Computed values

When GeSiCSn (P3m1) is calculated with PBEsol, the V/N is 18.4 A^3/atom.

When CdCl<sub>2</sub> (P-4m2) is calculated with r2SCAN+rVV10, the calculated band gap is 3.34 eV. In the lab, CdCl2 (R-3m) shows a band gap of 6.4 eV (single crystal, near-normal-incidence reflectance).

When GaTlSb<sub>2</sub> (P4/mmm) is calculated with r2SCAN+rVV10 (remark: doubtful), the average band velocity magnitude at E<sub>F</sub> is 9.259 10⁵ m/s.

We ran r²SCAN on wurtzite MgTe (P63mc) (at 6 GPa) and found that its V/N is 29.9 A^3/atom. As measured, MgTe (P63mc) at ambient pressure has a volume of 32.42 Å³/atom (diffraction).

When NdRu₃Si₂ (P6/mmm) is calculated with PBEsol, the crystallographic density D<sub>x</sub> is 8.657 g/cm3, the nearest-neighbor distance averaged over all atoms is 2.546 Å, the lattice parameter along the a axis is 5.566 Å, the c lattice constant is 3.601 Å and the average distance from the Nd site to its 20 nearest neighbors is 3.313 Å.

When Nb<sub>3</sub>Ga<sub>3</sub>N<sub>8</sub> (Pm) (-1% biaxial strain in the (100) plane) is calculated with PBE, the strain energy per atom is 1.564 meV atom⁻¹ and the mean biaxial stress (tension positive) is -1.717 GPa.

When MnCr<sub>3</sub>P<sub>4</sub>O<sub>16</sub> (Pm) is calculated with PBE+U, the largest local spin magnetic moment μ<sub>spin</sub> is 3.910 Bohr magnetons.

We ran r²SCAN on cubic perovskite HfCaO<sub>3</sub> and found that its V/N is 13.5 A^3/atom.

We ran r²SCAN on Ru<sub>2</sub>CeSi<sub>2</sub> (I4/mmm) (-1.5% biaxial strain in the (001) plane, other dimensions held) and found that its softest optical mode frequency at q = 0 (negative if unstable) is 124.2 cm-1.

We ran PBEsol on GaP (P-6m2) and found that its formation energy from the elements is 0.08 eV per atom. Measurements on GaP (sphalerite, F-43m) find a formation enthalpy of -24.4 kcal/mol (298 K, dissociation pressure).

When TlO<sub>4</sub>Cl (F-43m) (+1.5% biaxial strain in the (110) plane) is calculated with LDA, the V/N is 16.8 A^3/atom. When unstrained TlO4Cl (F-43m) is measured, the volume is 18.36 Å³/atom (diffraction).

When WTaSi<sub>4</sub> (Cmmm) (-0.75% uniaxial strain along [001]) is calculated with r²SCAN, the V/N is 13.8 A^3/atom.